Calculated properties

Ba2MgBr6 [P-3m1, no. 164] by WC => cell volume per atom 33.0 Å³/atom
NaLi2F3 [Immm, no. 71], pressure: 4.5 GPa by PW91 => theoretical Eg^dir 8.106 eV
KO4I [F-43m] by GGA-PBE => cell volume per atom 25.0 Å³/atom; vs experiment: KO4I (I41/a): volume = 17.49 Å³/atom (diffraction)
zinc-blende HgSe [F-43m, no. 216] by PET-MAD-S 1.6 (machine-learned potential) => cell volume per atom 29.8 Å³/atom; vs experiment: volume = 27.98 Å³/atom (diffraction)
HfSiCSn [P3m1, no. 156] by rev-vdW-DF2 => density of states within about 0.4 eV of the Fermi energy 0.529 states/eV per atom
GeS [R3m, no. 160] by optB88-vdW (remark: without LO-TO splitting) => highest optical phonon frequency at Γ 200 cm⁻¹
Sn2Ge2SeS2Te [Pm, no. 6], uniaxial strain ∥ [001]: -1.6% by rev-vdW-DF2 => electron band mass 0.48 m_0
InGaN2 [P3m1, no. 156], uniaxial strain ∥ [1-100]: -1.2% by GGA-PBE => cell volume per atom 13.8 Å³/atom